{"compound": "Hf₄CrC₃P₂", "space_group": "P3̄m1, trigonal", "system": "double counting: fixed, bands: r2scan, kelvin: 600", "method": "r2SCAN+DMFT at 600 K with a fixed double counting", "magnetic-ion contribution to the states at the poorer edge of the DMFT gap (0 if there is no gap or a wide band sets it) [%]": 0.00}
{"compound": "Lu₂Zn₂O₅", "space_group": "P4₂/m, tetragonal", "method": "DFT (r2SCAN)", "ρ_calc [g cm⁻³]": 7.93, "E_hull (compound itself excluded from the hull) [meV atom⁻¹]": 140, "cohesive energy of the solid [eV/atom]": 5.60}
{"compound": "Mg₂MoO₄", "space_group": "Fd3̄m, cubic", "method": "DFT (r2SCAN)", "bulk modulus B0 [GPa]": 163}
{"compound": "NaGaCr2O4", "space_group": "R3m", "method": "r2SCAN+U", "remark": "the magnetic order is undecided", "maximum local magnetic moment [Bohr magnetons]": 2.53, "magnetization [T]": 0.00, "absolute DOS spin polarization at EF [%]": 41, "lowest energy among non-FM spin configurations, referenced to FM [meV per magnetic atom]": -24}
{"compound": "Ni9Pt", "space_group": "P4/mmm", "method": "DFT (r2SCAN)", "cell volume per atom [A^3/atom]": 11}
{"compound": "BiScIrO₆", "space_group": "Pnc2, orthorhombic", "method": "r2SCAN+rVV10", "cell volume per atom [A^3/atom]": 12}
{"compound": "Ho₂Fe₂Sn₂C", "space_group": "C2/m, monoclinic", "system": "no spin", "method": "DFT (r2SCAN)", "cell volume per atom [A^3/atom]": 18}
{"compound": "LiCa₂RhH₅", "space_group": "P4/mmm, tetragonal", "method": "DFT (r2SCAN)", "net spin moment [μB per atom]": 0.0}
{"compound": "PtIrBr₇", "space_group": "C2/m, monoclinic", "method": "r2SCAN+rVV10", "cell volume per atom [A^3/atom]": 27}
{"compound": "Co₃Cu₅", "space_group": "R3̄m, rhombohedral", "method": "DFT (r2SCAN)", "cell volume per atom [A^3/atom]": 11}
{"compound": "Mn2CoAl", "space_group": "F-43m", "method": "DFT (r2SCAN)", "rigidity modulus [GPa]": 93, "elastic modulus [GPa]": 215}
{"compound": "U₂TiC₂", "space_group": "C2/m, monoclinic", "method": "DFT (r2SCAN)", "ρ_calc [g cm⁻³]": 13.30, "E_hull (compound itself excluded from the hull) [meV atom⁻¹]": 76, "cohesive energy of the solid [eV/atom]": 6.64, "DOS at EF [per eV per atom]": 0.96}
{"compound": "Ga2SbAs3", "space_group": "P-3m1", "method": "r2SCAN+rVV10", "ρ_calc [g cm⁻³]": 6.59, "E_hull (compound itself excluded from the hull) [meV atom⁻¹]": 267, "cohesive energy of the solid [eV/atom]": 3.04, "DOS at EF [per eV per atom]": 0.32}
{"compound": "Nb₄BiSe", "space_group": "P4mm, tetragonal", "method": "DFT (r2SCAN)", "cell volume per atom [A^3/atom]": 21}
{"compound": "ScIn₃S₆", "space_group": "P2₁/m, monoclinic", "method": "r2SCAN+rVV10", "ΔHf [eV/atom]": -1.1}
{"compound": "ThMn₂B₂", "space_group": "I4/mmm, tetragonal", "method": "DFT (r2SCAN)", "maximum local magnetic moment [Bohr magnetons]": 3.15, "magnetization [T]": 0.00, "absolute DOS spin polarization at EF [%]": 0.00, "lowest energy among non-FM spin configurations, referenced to FM [meV per magnetic atom]": -12}
{"compound": "FeRu", "space_group": "P6₃/mmc, hexagonal", "method": "DFT-PBEsol", "net spin moment [μB per atom]": 0.0}
{"compound": "Ge₆Sb", "space_group": "R3̄m, rhombohedral", "method": "DFT (r2SCAN)", "net spin moment [μB per atom]": 0.0}
{"compound": "NaTiHg", "space_group": "Cmcm, orthorhombic", "method": "DFT (r2SCAN)", "remark": "the magnetic order is undecided", "net spin moment [μB per atom]": 0.0}
{"compound": "perovskite NaNiF₃", "method": "a study of an altermagnet's splitting in HSE06 (with r2SCAN's k-mesh correction)", "remark": "from a coarse k-mesh", "HSE06 mean altermagnetic band splitting [eV]": 0.004}
{"compound": "CaTaWC", "space_group": "P6₃mc, hexagonal", "method": "DFT (r2SCAN)", "cell volume per atom [A^3/atom]": 17}
{"compound": "LaBi₂ScO₆", "space_group": "P2₁, monoclinic", "method": "r2SCAN+rVV10", "ΔHf [eV/atom]": -2.5}
{"compound": "CaF2-type NiSi₂", "method": "DFT (r2SCAN)", "ΔHf [eV/atom]": -0.4, "experiment": "formation enthalpy -87.7 kJ/mol (thermochemical value of Oelsen and Samson-Himmelstjerna)"}
{"compound": "CoAl₂TiO₆", "space_group": "P6₃mc, hexagonal", "method": "r2SCAN+U", "ρ_calc [g cm⁻³]": 4.24, "E_hull (compound itself excluded from the hull) [meV atom⁻¹]": 29}